Simulation summary

Formula	Space group	Case	Functional	Calculated lowest direct bandgap [eV]	measured
ScGeSe(1 0 0) surface	P4/nmm, No. 129	7.3 Å slab	HSE06	0.688	-
delafossite CuAlO2(11-20) surface	R-3m, No. 166	10.0 Å slab	HSE06	3.063	-
RbCaCO3F	P-6m2	(11-20) surface, 5.1 Å film	r²SCAN	4.645	-
InGa4P5	R3m	(11-20) surface, 5.9 Å film	HISS	1.554	-
GaF3	-	(10-10)-oriented film, around 7 Å in thickness	HSE06	6.471	-
NiO2	P63mc, No. 186	-	HSE06+D3	2.821	-
PdPS	Pbcn, No. 60	freestanding sheet, 2-layer slab	SCAN+rVV10	1.644	bulk PdPS (Pbcn): band gap 1.45 eV
NiSiSe(0 1 0) surface	Pca21, No. 29	11.4 Å slab	HISS	1.062	-